Computed values

tetragonal Mg$_6$AlSn [P4/mmm] / PBEsol / bulk modulus B$_0$ 47 GPa
TaZn2 [I4/mmm] / PET-OMAD-S (machine-learned potential) / average volume per atom 14.8 Å3/atom
rhombohedral ScCuS$_2$ [R$\bar{3}$m] / optB86b-vdW / formation energy per atom -1.33 eV/atom
tetragonal TiTaSb [I4/mmm] / rev-vdW-DF2 / formation energy per atom -0.32 eV/atom
hexagonal NiCu$_2$Sn$_2$ [P$\bar{6}$m2] / PBEsol / bulk modulus B$_0$ 120 GPa
Mg2Pd [I4/mcm] / WC (remark: doubtful) / density of states N(E) averaged over approximately E$_F$ ± 0.2 eV 0.261 states/eV per atom
rhombohedral VB$_3$ [R$\bar{3}$m] / PET-MAD-S 1.6 (machine-learned potential) / bulk modulus B$_0$ 221 GPa
rucklidgeite (PbBi$_2$Te$_4$) [R$\bar{3}$m] / LAK (remark: doubtful: it includes the strain energy of another functional's geometry) / formation energy per atom -0.22 eV/atom; vs measured: formation enthalpy -150 kJ/mol
Re2MoS5Se [Cm] / HSE06+D3(BJ) / average volume per atom 17.1 Å3/atom
Zr2RhHg [P4/mmm] / optB86b-vdW (remark: doubtful: it relaxed to a cell whose proportions differ from the given one's by over 8%; without LO-TO splitting) / maximum zone-center phonon frequency (no LO-TO splitting) 203 cm-1
Rb2SeF6 [Fm-3m] / PBEsol / softest optical mode frequency at q = 0 (negative if unstable) 45.66 cm-1
tetragonal Ag$_2$ScInS$_4$ [I$\bar{4}$] / PET-MAD-S 1.6 (machine-learned potential) / average volume per atom 24.4 Å3/atom
Hf2TaNbGe2 [Immm], +3% shear strain between [001] and [010] / r2SCAN / average distance from each atom to its closest neighbor 2.751 angstrom / minimum first-shell distance around Ta 2.724 angstrom / longest Ta–neighbour distance in the first coordination sphere 2.774 angstrom
monoclinic CdN$_6$ [C2] / PBEsol / low-frequency dielectric constant 8.1
tetragonal TiTaCo$_2$Ge$_2$ [P4mm] / LDA / formation energy per atom -0.57 eV/atom
trigonal InAl$_2$As$_2$Bi [P3m1] / SevenNet-0 (machine-learned potential) / c$_{44}$ 13.53 GPa / ν$_H$ 0.350 / longitudinal sound velocity v$_l$ (polycrystalline) 3.658 km s⁻¹ / shear sound speed (polycrystalline) 1.757 km s⁻¹ / Θ$_D$ (elastic) 192.1 K
tetragonal PrIrSi [P4/nmm] / PBEsol / density of states N(E) averaged over approximately E$_F$ ± 0.2 eV 1.889 states/eV per atom / electron spin polarization in an energy window around E$_F$ 87.99 % / largest atomic spin magnetic moment 1.958 μ_B / shear modulus (VRH average) 53.59 GPa / VRH Young's modulus 136.0 GPa / c$_{11}$ 215.6 GPa
rhombohedral GeAs$_2$Te$_4$ [R$\bar{3}$m], under uniaxial strain of -3.6% in the [1$\bar{1}$00] direction, other dimensions fixed / LDA / softest optical mode frequency at q = 0 (negative if unstable) 14.83 cm-1
Sc2SSe2 [Immm], at 3 GPa / mBEEF / average volume per atom 22.6 Å3/atom
trigonal CaScAu$_2$Ga$_2$ [P$\bar{3}$m1], under 8 GPa / HSE06 (remark: without LO-TO splitting) / maximum zone-center phonon frequency (no LO-TO splitting) 258 cm-1
AlB2-type HfB$_2$ [P6/mmm] / TM / average volume per atom 9.7 Å3/atom; vs measured: volume 9.90 Å³/atom (diffraction)
YMn2Zn [R3m] / PET-OMat-S (machine-learned potential) / shear modulus (VRH average) 40.64 GPa / VRH Young's modulus 102.4 GPa / c$_{11}$ 140.8 GPa / c$_{12}$ 41.75 GPa / c$_{13}$ 40.97 GPa / c$_{33}$ 114.2 GPa
rhombohedral CdZn$_3$SeTe$_3$ [R3m], under 2 GPa / Stillinger-Weber (force field) / average volume per atom 27.2 Å3/atom
RbCdBiI6 [P312] / r2SCAN+D3(BJ)-ATM / calculated band gap 3.09 eV
BaFeSeO6 [P312] / PBEsol / average volume per atom 13.3 Å3/atom
IrCu2 [P-62m] / PBEsol / softest optical mode frequency at q = 0 (negative if unstable) -30.08 cm-1
monoclinic Sn$_7$Ge$_6$PbSi$_2$ [Pm] / r2SCAN / mass density 5.541 g/cm³ / average distance from each atom to its closest neighbor 2.591 angstrom / a 6.081 angstrom / cell length b 4.312 angstrom / c 17.49 angstrom / interaxial angle β in the conventional cell 90.02 °
orthorhombic Ba$_2$Sr$_3$Pd [Immm] / PBEsol / formation energy per atom -0.20 eV/atom
LuZnPO [R-3m], -2.4% uniaxial strain along [1-100] / PBEsol / calculated smallest direct gap 0.807 eV
SrAu2Sn2 [I4/mmm] / MACE-MPA-0 (machine-learned potential) / bulk modulus B$_0$ 55 GPa
trigonal YSc$_2$In$_3$N$_6$ [P$\bar{3}$m1] / PBEsol / direction-averaged hole mass m$_h$ (harmonic mean) 0.419 m₀ / shear modulus (VRH average) 115.7 GPa / VRH Young's modulus 287.7 GPa / c$_{11}$ 357.0 GPa / c$_{12}$ 109.2 GPa
tetragonal CaSc$_2$Pt$_3$ [P4/mmm] / r2SCAN / formation energy per atom -1.23 eV/atom